formula  space group  case  functional  remark  result  experiment
Au6PdBa2Si  R-3m  neutral interstitial Ba, 30-atom supercell  r2SCAN+D3(BJ)-ATM  -  electronic density of states near the Fermi level (within about 0.4 eV) 0.378 states/eV per atom  -
Zr2CoNiSb2  I-42d  (110) surface, 4.3 Å film  r²SCAN  -  electronic density of states near the Fermi level (within about 0.2 eV) 1.396 states/eV per atom  -
1T-HfTe2  -  Mg incorporated on the Hf sublattice, 25% Mg substitution  r2SCAN+rVV10  -  electronic density of states near the Fermi level (within about 0.4 eV) 0.453 states/eV per atom  -
Fe2P2O7  P21/c  -  GGA-PBEsol  -  average volume per atom 10.9 Å³/atom  volume = 10.37 Å³/atom (296 K, diffraction)
Ti5As2S  Pbam  O incorporated on the S sublattice, sublattice concentration 1/4  r²SCAN  -  a 6.783 angstrom; unit-cell edge length b 10.08 angstrom; cell parameter along the c axis 3.577 angstrom; ⟨dNN⟩ (dopant site, 6-fold coordination) 2.157 angstrom; relative change in volume per atom -2.327 %  -
ordered Rb0.5K0.5Mg3CdP3  Fmm2  -  mBEEF  doubtful  direction-averaged hole mass mh (harmonic mean) 0.918 m0  -
ordered Ga0.4Al0.6As0.6Sb0.4  I-4m2  -  HSE  -  a 5.871 angstrom; unit-cell edge length b 5.872 angstrom; cell parameter along the c axis 29.40 angstrom; density 4.513 g/cm³; ⟨dNN⟩ 2.530 angstrom; mean interatomic distance between gallium and its 4 nearest neighbouring atoms 2.494 angstrom  -
Sn2Ge2Si3  Cm  neutral Si monovacancy (site 6 of 6), 42-atom host supercell, chemical potentials taken from the elemental phases  PET-OMat-S (machine-learned potential)  doubtful: a label or description may not fit the structure that was computed  E_f 1.44 eV  -
ordered GaSe0.5S0.5  Pm  -  r2SCAN+D3(BJ)  -  a 6.344 angstrom; unit-cell edge length b 3.669 angstrom; cell parameter along the c axis 8.221 angstrom; density 4.512 g/cm³; ⟨dNN⟩ 2.361 angstrom; angle β between the conventional lattice vectors a and c 105.5 deg  -
Fe2O3  R-3c  Co substituting for Fe, 1 in 16  HSE  -  net magnetic moment of the simulation cell (spin only) 47 μ_B; maximum site-projected spin moment 4.129 μ_B  -
ScAcO3  Imma  -  r²SCAN  -  a 5.786 angstrom; unit-cell edge length b 8.199 angstrom; cell parameter along the c axis 5.847 angstrom  -
HfTi2O  -  (100) film, about 9 Å thick (on the ordered crystal's own axes)  HSEsol+SOC  -  electronic density of states near the Fermi level (within about 0.2 eV) 0.383 states/eV per atom  -
Zn4Cu2Y3 (1 1 0) surface  C2/m  film thickness 7.9 Å  HSE03  -  electronic density of states near the Fermi level (within about 0.2 eV) 0.776 states/eV per atom  -
Al5NiHf  P4/mmm  neutral H interstitial, 28-atom supercell  WC  -  electronic density of states near the Fermi level (within about 0.4 eV) 0.338 states/eV per atom  -
PdSrF6  R-3  S incorporated on the F sublattice, sublattice concentration 1/24  MS-B86bl  -  computed widest band gap in the vicinity of the Fermi level 1.157 eV; computed HOMO-LUMO gap 1.157 eV  -
PtIr2 (1 0 0) surface  I4/mmm  film thickness 8.2 Å  HSEsol+SOC  doubtful: it includes the strain energy of another functional's geometry  E_surf 3.03 J/m^2  -
ordered ZnS0.25Se0.5Te0.25  Cm  -  r²SCAN  -  a 13.38 angstrom; unit-cell edge length b 4.043 angstrom; cell parameter along the c axis 6.988 angstrom  -
ordered Fe3Ga2Si2.5Ge1.5  Amm2  -  optPBE-vdW  doubtful: it includes the strain energy of another functional's geometry  ΔEf -0.13 eV atom⁻¹  -
Fe2GeO5  Cmcm  -  HSE12  -  computed energy band gap 3.31 eV  -
Mg3BN3 (1 1 0) surface  P4/mmm  film thickness 10.9 Å  TPSS  -  computed lowest direct band-gap energy E_dir 0.954 eV  -
Pd3Rh  Pm-3m  neutral H interstitial, 32-atom supercell  r2SCAN+SOC  -  electronic density of states near the Fermi level (within about 0.4 eV) 1.523 states/eV per atom  -
BaAgI3  C2/m  -  MACE-MPA-0 (machine-learned potential)  -  average volume per atom 42.9 Å³/atom  -
WTi2  P-3m1  neutral Ti-on-W antisite defect, 27-atom supercell  r²SCAN  -  electronic density of states near the Fermi level (within about 0.4 eV) 1.333 states/eV per atom  -
CaSb  P63/mmc  -  r2SCAN-L  -  computed HOMO-LUMO gap 0.000 eV  -